{"compound": "RhMn", "space_group": "Pm-3m", "method": "MS2", "remark": "not the ground state; doubtful: the cell's symmetry or starting geometry may have kept it from a lower structure", "density of states within about 0.4 eV of the Fermi level [states/eV per atom]": 1.021, "largest spin moment on one atom [μB]": 3.730, "observed": "RhMn (tetragonal CuAu (L1_0) type, P4/mmm): ordered moment = 2.3 μB (for Mn, 77 K, neutron diffraction)"}
{"compound": "TlSe-type InGaTe2", "system": "-3% (100) biaxial strain", "method": "SOGGA", "calculated band gap [eV]": 0.00}
{"compound": "tetragonal Pt5Sn2", "space_group": "P4/mmm", "system": "uniaxial [110] strain of +1%", "method": "PBEsol", "volume [Å³ per atom]": 17.4}
{"compound": "cubic UPt2In", "space_group": "Fm-3m", "method": "r²SCAN", "remark": "not the ground state", "formation energy [eV per atom]": -0.73}
{"compound": "alpha-SnSe", "space_group": "Pnma", "system": "+2.25% shear strain between [100] and [001]", "method": "HSE06", "calculated band gap [eV]": 1.10, "observed": "unstrained SnSe (Pnma): band gap = 0.9 eV (indirect)"}
{"compound": "NaCl-type GaTe", "system": "uniaxial [110] strain of -0.5%", "method": "PBEsol", "density of states within about 0.2 eV of the Fermi level [states/eV per atom]": 0.386, "mean Fermi velocity [10⁵ m/s]": 11.77, "energy relative to the unstrained cell [meV/atom]": 0.104, "uniaxial stress, positive in tension [GPa]": -0.268}
{"compound": "hexagonal NbSe", "space_group": "P-6m2", "method": "r²SCAN", "density of states within about 0.2 eV of the Fermi level [states/eV per atom]": 0.658, "mean Fermi velocity [10⁵ m/s]": 5.095}
{"compound": "rhombohedral LaAlO3", "method": "HSE06", "calculated band gap [eV]": 5.50, "observed": "band gap = 5.6 eV (perovskite)"}
{"compound": "tetragonal SrIr2P2", "space_group": "I4/mmm", "method": "optB86b-vdW", "density of states within about 0.2 eV of the Fermi level [states/eV per atom]": 0.395}
{"compound": "monoclinic SrSi4O9", "space_group": "C2", "method": "PBEsol", "mean electron effective mass [electron masses]": 0.51}
{"compound": "TaPd", "space_group": "P4/nmm", "method": "r²SCAN", "formation energy [eV per atom]": -0.38}
{"compound": "monoclinic InGa5P2As4", "space_group": "Pm", "method": "PET-OMAD-S (machine-learned potential)", "volume [Å³ per atom]": 22.7}
{"compound": "rhombohedral Ga4B3P7", "space_group": "R3", "method": "HSE06", "density [g/cm³]": 3.898, "mean distance to the nearest neighbour [Å]": 2.085, "lattice constant a [Å]": 9.440, "lattice constant c [Å]": 8.746, "mean distance from the P site to its first shell of neighbours [Å]": 2.050}
{"compound": "zinc-blende PbTe", "method": "r²SCAN+D3(BJ)", "volume [Å³ per atom]": 47.4, "observed": "PbTe (Fm-3m): volume = 29.18 Å³/atom (diffraction)"}
{"compound": "1T-PdSe2", "space_group": "P-3m1", "method": "r²SCAN+D3(BJ)", "formation energy [eV per atom]": -0.32}
{"compound": "CuAsN2", "space_group": "Fdd2", "system": "I-4 order", "method": "r²SCAN", "volume [Å³ per atom]": 11.1}
{"compound": "rhombohedral Ga3Al2P4As", "space_group": "R3m", "system": "+1% (0001) biaxial strain", "method": "TPSS", "calculated band gap [eV]": 1.35}
{"compound": "trigonal Ta2HfS2Se4", "space_group": "P3m1", "system": "pressurized to 3 GPa", "method": "r²SCAN+D3(BJ)", "volume [Å³ per atom]": 21.3}
{"compound": "orthorhombic NaIn2Cl3", "space_group": "Immm", "method": "GAM", "lowest optical phonon at the zone centre (negative if imaginary) [cm⁻¹]": -42.84, "mean electronic relative permittivity": 3.908, "long-wavelength refractive index (mean over directions)": 1.977}
{"compound": "cubic YbPt", "space_group": "Pm-3m", "system": "(111)-plane biaxial strain: +2.4%, cell clamped out of plane", "method": "HSE06", "density of states within about 0.2 eV of the Fermi level [states/eV per atom]": 0.408, "mean Fermi velocity [10⁵ m/s]": 1.985, "energy relative to the unstrained cell [meV/atom]": 13.37, "mean in-plane stress, positive in tension [GPa]": 3.848}
{"compound": "orthorhombic Ag3NbSeTe3", "space_group": "Ima2", "system": "Cm-type order, 42% pairs of dissimilar atoms", "method": "HSE06", "formation energy [eV per atom]": -0.41}
{"compound": "triclinic Zr10CrW", "space_group": "P-1", "system": "+1.6% (001) biaxial strain", "method": "r²SCAN", "lattice constant a [Å]": 5.881, "lattice constant b [Å]": 6.894, "lattice constant c [Å]": 7.624, "density [g/cm³]": 7.263, "mean distance to the nearest neighbour [Å]": 2.847, "shortest distance from Zr to its first shell of neighbours [Å]": 2.741}
{"compound": "monoclinic Pb2HgS2Te", "space_group": "Cm", "method": "PET-MAD-S 1.6 (machine-learned potential)", "shear modulus (Hill average) [GPa]": 10.03, "Young's modulus (Hill average) [GPa]": 25.91, "Poisson's ratio (Hill average)": 0.292, "longitudinal speed of sound in a polycrystal [km/s]": 2.156, "transverse speed of sound in a polycrystal [km/s]": 1.169, "elastic Debye temperature [K]": 124.4}
{"compound": "monoclinic Nb2TaC2", "space_group": "C2/c", "method": "PBEsol", "remark": "without LO-TO splitting", "highest zone-center phonon frequency [cm⁻¹]": 696}
{"compound": "rhombohedral LaInS2", "space_group": "R-3m", "system": "(0001)-plane biaxial strain: +3%, cell clamped out of plane", "method": "GW (G0W0@PBEsol)", "calculated band gap [eV]": 2.41}
{"compound": "cubic RuNiPtTi", "space_group": "F-43m", "method": "LDA", "calculated band gap [eV]": 0.00}
{"compound": "triclinic AlGaSSe2", "space_group": "P1", "method": "r²SCAN", "mean electron effective mass [electron masses]": 0.46}
{"compound": "tetragonal Sr3ScPt4", "space_group": "P4/mmm", "method": "HSE06", "formation energy [eV per atom]": -0.89}
{"compound": "Ga2O3", "space_group": "Pnma", "system": "+2.25% uniaxial strain along [100]", "method": "TPSSh", "calculated band gap [eV]": 2.57, "observed": "unstrained Ga2O3 (C2/m): band gap = 4.9 eV (direct)"}
{"compound": "tetragonal Ag2CoSiTe4", "space_group": "I-42m", "system": "+0.8% (001) biaxial strain", "method": "PBEsol", "density of states within about 0.2 eV of the Fermi level [states/eV per atom]": 0.700, "spin polarisation near the Fermi level [%]": -29.61, "largest spin moment on one atom [μB]": 1.415, "energy relative to the unstrained cell [meV/atom]": 0.488, "mean in-plane stress, positive in tension [GPa]": 0.305}
{"compound": "monoclinic ScAg2InS4", "space_group": "P2/m", "method": "r²SCAN", "volume [Å³ per atom]": 23.2}
{"compound": "monoclinic Zr4Ir4Si3Ge", "space_group": "Pm", "system": "uniaxial [100] strain of -3%", "method": "HISS", "remark": "doubtful: the cells may be in different spin or electronic states, so their differences needn't come from the stated change", "density of states within about 0.4 eV of the Fermi level [states/eV per atom]": 0.409, "energy relative to the unstrained cell [meV/atom]": 16.13, "uniaxial stress, positive in tension [GPa]": -9.711}